{"compound": "BiCuP₂Te₆ (0001)", "space_group": "R-3, #148", "method": "the study of adsorption in HSE06+D4 (starting from r2SCAN+rVV10's structures)", "remark": "at this coverage", "adsorption energy of hydrogen from HSE06 with the D4 dispersion correction [eV]": 0.84}
{"compound": "FeTiTe", "space_group": "F-43m, #216", "method": "r2SCAN+rVV10", "D_calc [g/cm³]": 7.77, "cohesion energy [eV atom⁻¹]": 4.55}
{"compound": "Hf₈BC₇", "space_group": "Fm-3m, #225", "system": "no spin", "method": "r²SCAN", "D_calc [g/cm³]": 12.50, "cohesion energy [eV atom⁻¹]": 7.90, "electronic DOS g(E_F) [per eV per atom]": 0.18}
{"compound": "HoAu3(NO2)4(NO3)16", "space_group": "P-1", "system": "(10-1) surface", "method": "r2SCAN+rVV10", "E_surf [J/m^2]": 0.25}
{"compound": "CoSi₃P₃", "space_group": "P2₁, #4", "method": "r²SCAN", "calculated energy band gap [eV]": 1.48, "experiment": "band gap = 1.46 eV (powder, diffuse reflectance)"}
{"compound": "ZnIn₂SnO₆", "space_group": "R3, #146", "method": "derived from a search for surface states (r2SCAN)", "remark": "may differ on a face or cut of like energy; a learned potential puts a cut that couldn't be used 0.26 J/m² lower", "surface-to-bulk band gap ratio (semilocal DFT) [%]": 56}
{"compound": "Cu₈Ga₇MoO₁₆", "space_group": "P1, #1", "method": "HSE", "calculated energy band gap [eV]": 0.00}
{"compound": "NiV₂O₆", "space_group": "C2/c, #15", "system": "Vac_O⁰ defect, O-rich", "method": "r2SCAN+U", "energy of formation [eV]": 3.73}
{"compound": "ZnSnN₂", "space_group": "P3m1, #156", "method": "DD-RSH-CAM with spin-orbit coupling", "calculated energy band gap [eV]": 1.75}
{"compound": "Ag₂SnSeS₂", "space_group": "Imm2, #44", "method": "r2SCAN+rVV10", "D_calc [g/cm³]": 5.26, "formation energy with respect to competing phases [meV/atom]": 36, "cohesion energy [eV atom⁻¹]": 3.40}
{"compound": "PbZrO₃", "space_group": "Amm2, #38", "method": "DD-r2SCANH with spin-orbit coupling", "minimum direct energy gap less the fundamental gap with the dielectric-dependent hybrid DD-r²SCANH [eV]": 0.30}
{"compound": "NbBe", "space_group": "Pm-3m, #221", "method": "r2SCAN+rVV10", "D_calc [g/cm³]": 6.32, "formation energy with respect to competing phases [meV/atom]": 246, "cohesion energy [eV atom⁻¹]": 5.26, "electronic DOS g(E_F) [per eV per atom]": 0.72}
{"compound": "Tl₂Hg₃Se₄", "space_group": "C2/c, #15", "method": "r2SCAN+rVV10", "mean atomic volume [Å³/atom]": 27.9, "experiment": "volume = 27.26 Å³/atom (293 K, diffraction)"}
{"compound": "CoCN₂", "space_group": "P6₃/mmc, #194", "system": "Bᵢ defect", "method": "r²SCAN", "effective volume of one added boron atom [Å3]": 4.7, "ΔM_tot of the cell on adding one B atom [μB]": 3}
{"compound": "4H hexagonal Ag", "method": "r2SCAN+rVV10", "mean atomic volume [Å³/atom]": 16.9, "experiment": "volume = 18.04 Å³/atom (diffraction)"}
{"compound": "anti-Ruddlesden–Popper Ca₄As₂O", "space_group": "I4/mmm, #139", "method": "r²SCAN", "D_calc [g/cm³]": 3.42, "formation energy with respect to competing phases [meV/atom]": -51, "cohesion energy [eV atom⁻¹]": 4.37}
{"compound": "Sm3InS6", "space_group": "Pnnm", "method": "r²SCAN", "mean atomic volume [Å³/atom]": 22.4, "experiment": "volume = 21.95 Å³/atom (diffraction)"}
{"compound": "Sc2Mg2C", "space_group": "R-3m", "method": "r²SCAN", "shear modulus [GPa]": 36, "tensile modulus [GPa]": 90}
{"compound": "Ti₃SnO₈", "space_group": "Immm, #71", "method": "r2SCAN+U", "E_form [eV atom⁻¹]": -2.94}
{"compound": "Sc₅Sn (041)", "space_group": "Cmcm, #63", "method": "r²SCAN", "E_surf [J/m^2]": 1.18}
{"compound": "warwickite MgGaO(BO₃)", "method": "r2SCAN, quasi-harmonic to first order", "thermal expansion coefficient along the c axis at 300 K calculated with r2SCAN [10⁻⁶/K]": 2.9}
{"compound": "AgZn₃InS₅", "space_group": "P1, #1", "system": "Liᵢ defect", "method": "the study of a defect (r2SCAN, against HSE06's band edges)", "defect formation energy (DFE) with E_F at the center of the band gap, under defect-favoring growth conditions [eV]": 0.96, "midgap interstitial formation energy E_form relative to the elemental phase [eV]": -1.27}
{"compound": "CoAl7W8O32", "space_group": "Cm", "method": "r2SCAN+U", "magnetic moment per atom [Bohr magnetons per atom]": 0.00}
{"compound": "ScZr₂Sb", "space_group": "P4₂/mmc, #131", "method": "r2SCAN+rVV10", "bulk elastic modulus [GPa]": 98}
{"compound": "Pb₄GeTe₅", "space_group": "R-3m, #166", "method": "HSE", "calculated minimum direct band gap [eV]": 0.97, "calculated E_g (with SOC) [eV]": 0.14}
{"compound": "HfNiBi", "space_group": "F-43m, #216", "method": "r2SCAN+rVV10", "bulk elastic modulus [GPa]": 121}
{"compound": "Mg₂Ge₃O₈", "space_group": "P6₃mc, #186", "method": "HSE", "smallest vertical energy difference, up to 5 eV, between the electron band and the next band near the conduction band edge in HSE06 [eV]": 1.47}
{"compound": "Cu₃Nb₂O₈", "space_group": "P-1, #2", "method": "r2SCANh", "calculated minimum direct band gap [eV]": 2.60, "calculated E_g (with SOC) [eV]": 2.56, "D_calc [g/cm³]": 5.64, "formation energy with respect to competing phases [meV/atom]": 2, "experiment": "Cu3Nb2O8 (P-1): band gap = 2.5 eV (film, 145 nm, 295 K, UV-vis absorption edge)"}
{"compound": "CoAu₂O₅", "space_group": "C2, #5", "method": "r²SCAN", "formation energy with respect to competing phases [meV/atom]": 199}
{"compound": "Ba₂ZnSb₂", "space_group": "Ibam, #72", "method": "the study of doping limits (r2SCAN, against HSE06's band edges)", "E_CBM − E_pin for n-type doping [eV]": 0.071, "p-type pinning energy relative to the VBM [eV]": -0.34}
{"compound": "Ag₂CdS₂", "space_group": "P2₁/c, #14", "method": "r2SCAN+rVV10", "magnetic moment per atom [Bohr magnetons per atom]": 0.00}
{"compound": "LaCu₂Ga₃", "space_group": "P6/mmm, #191", "method": "r²SCAN", "magnetic moment per atom [Bohr magnetons per atom]": 0.00}